Benchmark for C4H3KN2O2S (P2/c)

Volume. Calculations give 11.63 Å³/atom with r²SCAN+rVV10. Measurements give 12.06 Å³/atom (296 K, diffraction).